{"formula": "trigonal ordered GeS₁.₅Se₀.₅", "sg": "P3m1, No. 156", "xc": "MACE-MPA-0+D3(BJ) (machine-learned potential)", "lowest optical phonon at the zone centre (negative if imaginary) [cm⁻¹]": 23.95}
{"formula": "triclinic MoTe₄Br", "sg": "P1̄, No. 2", "case": "at 1 GPa", "xc": "DFT (PBE)", "mean electron effective mass [m_e]": 0.39}
{"formula": "trigonal Co₃Al", "sg": "P3̄m1, No. 164", "case": "-3% uniaxial strain along [11-20]", "xc": "r2SCAN meta-GGA", "density of states within about 0.4 eV of the Fermi level [states/eV per atom]": 0.770, "largest spin moment on one atom [μB]": 2.035}
{"formula": "tetragonal Sr₂HfRuO₆", "sg": "P4/mmm, No. 123", "xc": "MACE-MPA-0 (machine-learned potential)", "volume [Å³/atom]": 13.5}
{"formula": "cubic strontium titanium oxide", "case": "+0.75% biaxial strain in the (001) plane", "xc": "DFT (PBEsol)", "remark": "doubtful", "hole mass (harmonic mean over directions) [m_e]": 1.124}
{"formula": "tetragonal Rb₂CuFeF₆", "sg": "I4/mmm, No. 139", "xc": "PBE+U", "volume [Å³/atom]": 16.1}
{"formula": "rhombohedral Ti₂Si₃C₅", "sg": "R3m, No. 160", "xc": "TPSS", "remark": "doubtful", "hole mass (harmonic mean over directions) [m_e]": 1.489}
{"formula": "w-boron nitride", "sg": "P6₃mc, No. 186", "case": "-1% uniaxial strain along [11-20]", "xc": "DFT (PBEsol)", "lattice constant a [Å]": 2.539, "lattice constant c [Å]": 4.207, "density [g/cm³]": 3.529, "mean distance to the nearest neighbour [Å]": 1.552, "shortest distance from N to its first shell of neighbours [Å]": 1.552, "longest distance from N to its first shell of neighbours [Å]": 1.575, "experimental value": "unstrained BN (w-BN, P63mc): a = 2.55, c = 4.213 Å (298 K, X-ray structural analysis); unstrained BN (wurtzite, P63mc): density 3.48 g/cm³ (300 K)"}
{"formula": "AlVTe₄", "case": "free-standing 2D crystal, +0.8% biaxial strain in its plane", "xc": "DFT (PBEsol)", "mean distance to the nearest neighbour [Å]": 2.715, "height between the outermost atoms [Å]": 3.479, "shortest distance from V to its first shell of neighbours [Å]": 2.676, "longest distance from V to its first shell of neighbours [Å]": 2.741}
{"formula": "trigonal InAl₂Sb₃", "sg": "P3m1, No. 156", "case": "at 1.5 GPa", "xc": "DFT-LDA", "mean electron effective mass [m_e]": 0.05}
{"formula": "hexagonal InGaO3", "sg": "P63/mmc", "case": "-2% biaxial strain in the (0001) plane", "xc": "PET-OMAD-S (machine-learned potential)", "energy relative to the unstrained cell [meV/atom]": 9.550, "mean in-plane stress, positive in tension [GPa]": -6.870}
{"formula": "orthorhombic SrCoOS", "sg": "Pmmm, No. 47", "case": "at 2 GPa", "xc": "DFT (PBE)", "density of states within about 0.2 eV of the Fermi level [states/eV per atom]": 0.662, "mean Fermi velocity [10⁵ m/s]": 3.333, "spin polarisation near the Fermi level [%]": -76.00, "largest spin moment on one atom [μB]": 1.821}
{"formula": "laffittite (AgHgAsS₃)", "case": "-0.5% biaxial strain in the (001) plane", "xc": "DFT (PBE)", "volume [Å³/atom]": 23.5, "experimental value": "unstrained AgHgAsS3 (Cc): volume 21.86 Å³/atom (diffraction)"}
{"formula": "orthorhombic B₄NP₂As", "sg": "Amm2, No. 38", "case": "at 12 GPa", "xc": "DFT (PBE)", "volume [Å³/atom]": 10.2}
{"formula": "monoclinic IrNi₃GeSi₃", "sg": "Pm, No. 6", "xc": "SevenNet-0 (machine-learned potential)", "bulk modulus [GPa]": 166}
{"formula": "wurtzite indium(III) phosphide", "xc": "DFT (PBEsol)", "volume [Å³/atom]": 25.7, "experimental value": "InP (F-43m): volume 25.03 Å³/atom (diffraction)"}
{"formula": "InSbSeTe₂", "case": "free-standing 2D crystal, -0.5% biaxial strain in its plane", "xc": "DFT (PBE)", "calculated smallest direct gap [eV]": 0.682}
{"formula": "CdZn3S2Te2", "sg": "P-4m2", "xc": "DFT-LDA", "volume [Å³/atom]": 24.4}
{"formula": "orthorhombic Mo₃ReS₈", "sg": "Pmm2, No. 25", "xc": "GFN1-xTB (tight binding)", "remark": "doubtful: it relaxed to a cell whose proportions differ from the given one's by over 8%", "volume [Å³/atom]": 17.7}
{"formula": "GeBiSb3S7", "sg": "P3m1", "case": "at 1 GPa", "xc": "rVV10", "calculated band gap [eV]": 0.34}
{"formula": "monoclinic GeSi₂O₆", "sg": "C2, No. 5", "xc": "DFT (PBEsol)", "calculated smallest direct gap [eV]": 4.701}
{"formula": "trigonal barium iodide", "sg": "P3̄m1, No. 164", "xc": "PBEsol+D3(BJ)", "volume [Å³/atom]": 46.8, "experimental value": "BaI2 (Pnma): volume 42.18 Å³/atom (diffraction)"}
{"formula": "monoclinic Ge₅Si₉", "sg": "Cm, No. 8", "xc": "GFN1-xTB (tight binding)", "volume [Å³/atom]": 22.8}
{"formula": "CuAu-ordered copper indium diselenide", "xc": "PBE+D3(BJ)", "remark": "without LO-TO splitting", "highest zone-center phonon frequency [cm-1]": 208, "experimental value": "CuInSe2 (I-42d): highest zone-centre phonon 212 cm⁻¹ (unpolarised far-infrared reflectivity)"}
{"formula": "rhombohedral LaY", "sg": "R3m, No. 160", "case": "at 4 GPa", "xc": "DFT-LDA", "volume [Å³/atom]": 28.4}
{"formula": "orthorhombic ReMoO₆", "sg": "Amm2, No. 38", "xc": "rev-vdW-DF2", "volume [Å³/atom]": 12.5}
{"formula": "trigonal ordered Mg₀.₇₅Zn₀.₂₅S", "sg": "P3m1, No. 156", "xc": "DFT-LDA", "lowest optical phonon at the zone centre (negative if imaginary) [cm⁻¹]": 52.94, "mean electronic relative permittivity": 4.612, "long-wavelength refractive index (mean over directions)": 2.148, "birefringence (extraordinary less ordinary index)": -0.020}
{"formula": "tetragonal Ti₂CrC₂N", "sg": "I4mm, No. 107", "xc": "PET-OMat-S (machine-learned potential)", "shear modulus (Hill average) [GPa]": 151.2, "Young's modulus (Hill average) [GPa]": 376.9, "elastic constant C11 [GPa]": 448.4, "elastic constant C12 [GPa]": 179.9, "elastic constant C13 [GPa]": 123.8, "elastic constant C33 [GPa]": 476.1}
{"formula": "rhombohedral AuSbAsBr", "sg": "R3m, No. 160", "case": "on the lattice of AuSbAsI", "xc": "AM05", "density of states within about 0.2 eV of the Fermi level [states/eV per atom]": 0.700, "mean Fermi velocity [10⁵ m/s]": 4.595}
{"formula": "tetragonal Sr₂RuSnO₆", "sg": "I4/m, No. 87", "case": "+3% uniaxial strain along [110]", "xc": "MACE-MPA-0 (machine-learned potential)", "energy relative to the unstrained cell [meV/atom]": 5.790, "uniaxial stress, positive in tension [GPa]": 4.561}
{"formula": "tetragonal BaAl₂SnO₆", "sg": "I4̄2m, No. 121", "xc": "revPBE", "hole mass (harmonic mean over directions) [m_e]": 1.046}
{"formula": "T2-MgAl₂C₂", "xc": "r2SCAN meta-GGA", "calculated smallest direct gap [eV]": 3.409}